First-principles data

Ag5SbS4 (Cmc21)
functional: PBEsol
mean electron mass: 0.19 electron masses

HfOs (Pm-3m), +1% biaxial strain in the (111) plane
functional: MACE-MPA-0 (machine-learned potential)
volume: 17.4 Å³ per atom
observed: unstrained HfOs (Pm-3m): volume = 16.99 Å³/atom (diffraction)